DFT results

Calculations on Hf1 Se8 Ti1 Zr2 in I-42m with DFT-PBE (remark: doubtful: the gap is so narrow that the bands may be inverted) yield a CBM effective mass of 1.54 mₑ.

With DFT-PBE, we obtain for Ge1 O2 in Cc (biaxial ε_∥ = +1.5%, (001) plane) (remark: doubtful) a m_h* (harmonic average over directions) of 5.001 mₑ.

Calculations on Cu2 Fe1 Sb2 W1 in P4mm (+1.5% strain applied along the [110] axis) with DFT-PBE yield a net magnetization of 0.00 Bohr magnetons per atom.

With PBE+D3, we obtain for Cd4SSeTe2 in Pm (at 1 GPa) (remark: doubtful) a m_h* (harmonic average over directions) of 0.142 mₑ.

Calculations on Pb1 Si1 in I-4m2 with DFT-PBE yield a density of electronic states g(E) within roughly 0.2 eV on either side of the Fermi level of 0.494 states/eV per atom and a mean Fermi velocity ⟨v_F⟩ of 11.44 10⁵ m/s.

With DFT-PBEsol, we obtain for Ge3 Hf1 O8 in Immm (+1.5% uniaxial deformation along [010], cell otherwise fixed) a m_h* (harmonic average over directions) of 1.540 mₑ, an E(ε) − E(0) of 2.676 meV atom⁻¹ and a uniaxial stress σ (positive in tension) of 6.033 GPa.

With DFT-PBEsol, we obtain for Ag6 Cu8 Ni1 Pt1 in Pm (biaxial ε_∥ = +1.2%, (010) plane) a volume of 13.8 Å3/atom.

Calculations on Co1 Ni2 Ru1 Si8 in P4mm (biaxial ε_∥ = +1%, (001) plane) with DFT-PBE yield a volume of 13.7 Å3/atom.

With SevenNet-l3i5 (machine-learned potential), we obtain for Al1 Co1 Ni1 in I4mm (+3% strain applied along the [110] axis) (remark: doubtful: it relaxed to a cell whose proportions differ from the given one's by over 8%) an E(ε) − E(0) of 4.240 meV atom⁻¹ and a uniaxial stress σ (positive in tension) of 3.651 GPa.

With DFT-PBE, we obtain for L12 Pd3Au (biaxial ε_∥ = +2%, (110) plane) a ρ of 13.16 g cm⁻³, an average distance from each atom to its closest neighbor of 2.774 Å, a minimum distance from Pd to its nearest neighbors of 2.774 Å, a distance from palladium to the furthest atom in its first coordination sphere of 2.881 Å and an out-of-plane strain normal to (110) of -1.786 %.

With DFT-PBEsol, we obtain for N4 Nb1 O4 Ta3 in Cm (biaxial ε_∥ = -3%, (100) plane) (remark: doubtful) a CBM effective mass of 0.65 mₑ.

With DFT-PBE, we obtain for La2 O6 Pb1 Zr1 in R32 a m_h* (harmonic average over directions) of 2.049 mₑ.

With r²SCAN+rVV10, we obtain for ZnCdPbO3 in P4mm a volume of 15.8 Å3/atom.

Calculations on BaNi2GeSn in I4mm (+2% uniaxial strain along [110]) with PET-OMat-S (machine-learned potential) yield a volume of 22.2 Å3/atom.

Calculations on Ge1 N2 Zn1 in Pmc21 with PET-OMat-S (machine-learned potential) yield an energy relative to the ordered Pna21 structure of 23.98 meV atom⁻¹.

Calculations on orthorhombic BaTiO3 (at a pressure of 10 GPa) with DFT-PBEsol (remark: doubtful) yield a lowest zone-center optical phonon frequency (negative if imaginary) of 52.60 cm^-1.

Calculations on Ga1 In3 P4 in Cm (biaxial ε_∥ = +1.5%, (001) plane) with PET-OMat-S (machine-learned potential) yield an E(ε) − E(0) of 3.904 meV atom⁻¹ and a half-trace of the in-plane stress tensor (compression negative) of 1.631 GPa.

Calculations on Ag2 F7 Ni1 Sc1 in Imma with PBE+U yield a heat of formation of -2.64 eV atom⁻¹.

Calculations on Hf2 K1 O6 Sc1 in Amm2 with DFT-PBEsol (remark: doubtful) yield a CBM effective mass of 1.96 mₑ.

Calculations on Cd3 Se5 Zn2 in R3m with DFT-r2SCAN yield a volume of 26.4 Å3/atom.

Calculations on Ti3Ta3Ru4Cu2 in P-3m1 (-1.2% biaxial strain in the (0001) plane) with DFT-PBE yield an E(ε) − E(0) of 4.420 meV atom⁻¹ and a half-trace of the in-plane stress tensor (compression negative) of -4.049 GPa.

Measurements on ZnSe (F-43m) find a band gap of 2.6 eV (300 K). With SCAN, we obtain for zinc-blende ZnSe a calculated band gap of 1.81 eV.

With vdW-DF-C09, we obtain for Hf1 Pt1 S4 in P2/m (+2% biaxial strain parallel to (100), zero out-of-plane strain) a calculated band gap of 0.54 eV.

Calculations on cubic VFeSb with DFT-PBE yield a lowest zone-center optical phonon frequency (negative if imaginary) of 211.4 cm^-1.

With PBE+D3, we obtain for Al1 In1 Se2 in Cm a calculated direct gap E_g,dir of 1.220 eV.

With DFT-PBE, we obtain for Mo3Fe3N in Fd-3m (remark: not the ground state; doubtful: the run may have ended in a false, metastable or unconverged electronic or spin state) a spin polarisation of the electronic states near the Fermi level of 1.93 % and a maximum site-projected spin moment of 1.332 μ_B.

With PBE+D3(BJ), we obtain for HfZrS3Se in P3m1 a m_h* (harmonic average over directions) of 0.293 mₑ, a Voigt–Reuss–Hill shear modulus of 27.79 GPa, a Young's modulus (Voigt–Reuss–Hill average) of 67.42 GPa, a stiffness matrix element C11 of 135.3 GPa and a stiffness matrix element C12 of 26.40 GPa.

Experiment gives InP (F-43m) a bulk modulus of 71.1 GPa. With PET-MAD-S 1.6+D3(BJ) (machine-learned potential), we obtain for wurtzite InP a bulk modulus B of 67 GPa.

In experiments on Te (P3121), the C44 is 32.7 GPa (single crystal), the Poisson's ratio is 0.33 (hexagonal), the longitudinal speed of sound is 2610 m/s, the transverse speed of sound is 1.41 km/s (polycrystal, 98% dense, ultrasonic pulse-echo) and the Debye temperature is 153 K (low-temperature value). With PET-OMat-S+D3(BJ) (machine-learned potential), we obtain for t-Te a stiffness matrix element C44 of 36.49 GPa, a Poisson's ratio from the Hill-averaged bulk and shear moduli of 0.336, a longitudinal sound velocity v_l (polycrystalline) of 2.791 km/s, a transverse sound velocity v_t of the polycrystalline aggregate of 1.388 km/s and an elastic-constant Debye temperature T_D of 145.0 K.

Calculations on ScInGe in F-43m with PET-MAD-S 1.6 (machine-learned potential) (remark: doubtful: the cell is unstable against strain in DFT) yield a stiffness matrix element C11 of -20.52 GPa, a stiffness matrix element C12 of 79.07 GPa and a stiffness matrix element C44 of -172.9 GPa.

With DFT-PBE, we obtain for Ge1 O8 Si2 Zr1 in P3 a heat of formation of -2.59 eV atom⁻¹.

Calculations on tetragonal SrTiO3 in I4/mcm with PET-OMat-S (machine-learned potential) yield a lowest zone-center optical phonon frequency (negative if imaginary) of -134.8 cm^-1.